| crystal | symmetry | system | method | remark | result | measured |
|---|---|---|---|---|---|---|
| ordered PtGe₀.₂₅Si₀.₇₅ | #6 | As at the Si position (As_Si) (site 2 of 3), 1 out of 12 | LDA | - | DOS within ~0.4 eV of EF 0.283 states/eV per atom | - |
| Ti₂CN | #166 | Zr at the Ti position (Zr_Ti), Zr doping level: 7.14% | WC | - | DOS within ~0.4 eV of EF 0.320 states/eV per atom | - |
| ordered Hf₀.₅Ti₁.₅N | #38 | Sn at the Ti position (Sn_Ti) (site 2 of 2), Sn doping level: 16.7% | LAK | - | DOS within ~0.4 eV of EF 0.464 states/eV per atom | - |
| ordered TaSi₀.₅Ge₀.₅ | #47 | - | PBEsol | - | DOS within ~0.4 eV of EF 0.445 states/eV per atom | - |
| VWTa₂Ge₂Si₆ | #107 | - | PBE | - | DOS within ~0.4 eV of EF 0.290 states/eV per atom | - |
| TaSiC₂ | #160 | neutral Ta vacancy (V_Ta), supercell size: 28 atoms | LDA | - | DOS within ~0.4 eV of EF 0.262 states/eV per atom | - |
| Ta₃W₃C₅ | #8 | - | LDA | - | DOS within ~0.4 eV of EF 0.397 states/eV per atom | - |
| NbWS2Te2 | - | Ta substituting for Nb in a sheet, 25% Ta | r²SCAN | - | DOS within ~0.4 eV of EF 0.544 states/eV per atom | - |
| fcc Ir | Fm-3m | - | PBE | - | DOS within ~0.4 eV of EF 1.001 states/eV per atom; unscreened plasma energy averaged over polarisation directions 10.38 eV; bulk resistivity × MFP, directional mean 3.746 10⁻¹⁶ Ω m² | Ir (Fm-3m): product of resistivity and mean free path 3.8 10⁻¹⁶ Ω m² (film, 295 K, by Fuchs' model, Fuchs-Sondheimer fit of resistivity against thickness) |
| Au₃Al₂GaTe₆ | #8 | - | PBE | - | DOS within ~0.4 eV of EF 0.267 states/eV per atom | - |
| CuSe₂ (copper diselenide) | #205 | - | PBE | - | DOS within ~0.4 eV of EF 0.565 states/eV per atom | - |
| B2 nickel monoaluminide | #221 | - | PBE | - | DOS within ~0.4 eV of EF 0.430 states/eV per atom | - |
| Pt5TlSi | P4/mmm | neutral Tl vacancy, under +2.25% of biaxial strain in the (001) plane (on the ordered crystal's own axes), 28-atom cell | PBE | - | DOS within ~0.4 eV of EF 0.642 states/eV per atom | - |
| PdCuGe₄ | #166 | - | PBE | - | DOS within ~0.4 eV of EF 0.402 states/eV per atom | - |
| ordered Sn₀.₁Ge₀.₆Si₀.₃ | #160 | Bi at the Ge position (Bi_Ge) (site 3 of 6), 1 out of 18 | PBE | doubtful: it relaxed to a cell whose proportions differ from the given one's by over 8% | DOS within ~0.4 eV of EF 0.164 states/eV per atom | - |
| TaW₂MoSi₈ | #10 | - | PBEsol | - | DOS within ~0.4 eV of EF 0.236 states/eV per atom | - |
| NbMo₃S₄Se₄ | #6 | Sb at the Se position (Sb_Se) (site 1 of 4), Sb doping level: 25% | GFN1-xTB (tight binding) | doubtful: it relaxed to a cell whose proportions differ from the given one's by over 8% | DOS within ~0.4 eV of EF 0.462 states/eV per atom | - |
| HfWO₅ | #6 | N at the O position (N_O) (site 4 of 5), N doping level: 5% | r²SCAN | - | DOS within ~0.4 eV of EF 0.120 states/eV per atom | - |
| Cu (copper) | #225 | - | PBEsol | - | DOS within ~0.4 eV of EF 0.321 states/eV per atom; GH 60.26 GPa; Young's modulus (Voigt–Reuss–Hill average) 161.5 GPa; elastic tensor component C11 209.5 GPa; elastic tensor component C12 147.5 GPa; elastic tensor component C44 93.83 GPa | shear modulus 46 GPa (99.90% pure), Young's modulus 125 GPa (fcc, 298 K), C11 170 GPa (fcc, single crystal, 298 K), C12 122 GPa, C44 75.4 GPa (at room temperature, by averaging published measurements, on single crystals) |
| bcc potassium metal | - | - | PBE | - | DOS within ~0.4 eV of EF 0.774 states/eV per atom; unscreened plasma energy averaged over polarisation directions 4.160 eV; bulk resistivity × MFP, directional mean 22.42 10⁻¹⁶ Ω m² | plasma energy 3.94 eV (from optical plasma edge, core polarisation neglected) |
| Ni₂AgSn | #166 | biaxially strained by +1.6% in the (111) plane | rev-vdW-DF2 | - | DOS within ~0.4 eV of EF 0.615 states/eV per atom | - |
| TaNb₂C₃ | #10 | neutral Ta vacancy (V_Ta), supercell size: 24 atoms | PBEsol | - | DOS within ~0.4 eV of EF 0.315 states/eV per atom | - |
| TiNbSi₄ | #38 | neutral Nb-on-Si antisite (Nb_Si) (site 4 of 4), supercell size: 30 atoms | AM05 | - | DOS within ~0.4 eV of EF 0.414 states/eV per atom | - |
| ScCd₃ | #194 | W at the Sc position (W_Sc), 1 out of 6 | PBE | - | DOS within ~0.4 eV of EF 0.543 states/eV per atom | - |